Computed values

1. CaB2SnO6 [R-3], at 6 GPa: HSE06@PBE calculated energy band gap 6.17 eV
2. Sc3Al2N5 [R-3m], under biaxial strain of +1.6% in the (0001) plane: DFT (PBE) orientationally averaged effective hole mass (harmonic average) 0.444 mₑ, E_strain 8.076 meV/atom, mean in-plane normal stress in the tension-positive convention 7.844 GPa
3. InSbS3, sheet, on the lattice of BiSbS3: DFT (PBEsol) calculated energy band gap 0.81 eV
4. Cd2ZnO3 [Imm2]: revPBE+D3(BJ) (remark: doubtful: it includes the strain energy of another functional's geometry) ΔE_f -1.05 eV per atom
5. Ti2Pd2AlP [R3m]: DFT (PBE) ΔE_f -0.61 eV per atom
6. plumbous oxide, 2D slab, constrained to the SnO lattice: r2SCAN meta-GGA (remark: doubtful: two programs disagree under PBEsol) orientationally averaged effective hole mass (harmonic average) 2.256 mₑ
7. TaNb2P3 [I4/mmm]: PET-MAD-S 1.6 (machine-learned potential) lowest ω_opt(Γ) (< 0 if imaginary) -148.4 cm⁻¹
8. silicon(IV) oxide [I4/mmm]: r2SCAN meta-GGA calculated E_g^dir 6.073 eV; vs experiment: SiO2 (P42/mnm): optical gap = 8.75 eV (single crystal, 290 K, optical absorption threshold)
9. Sc2GaAl3N6 [Cm]: PET-MAD-S 1.6+D3(BJ) (machine-learned potential) ΔE_f -1.53 eV per atom
10. InSc3O6 [Cm]: LAK orientationally averaged effective hole mass (harmonic average) 2.721 mₑ
11. CdZnS2 [P-4m2], uniaxial [110] strain of +2%: DFT (PBE) effective mass of electrons 0.14 mₑ
12. LuNi2B2C [I4/mmm]: MACE-MPA-0 (machine-learned potential) volume 10.5 Å³/atom